DFT results

Hg2ZnTe2I2 (P1) by r2SCAN+rVV10 => volume 35.3 A^3/atom
CaOsCdH6 (F-43m) by r2SCAN+D3 => volume 9.5 A^3/atom
BaCu2In (R-3m) by GGA-PBEsol => volume 24.2 A^3/atom
weissbergite (TlSbS2) (P-1) by HSE06+D3 => volume 25.4 A^3/atom [experimental value: volume = 26.66 Å³/atom (diffraction)]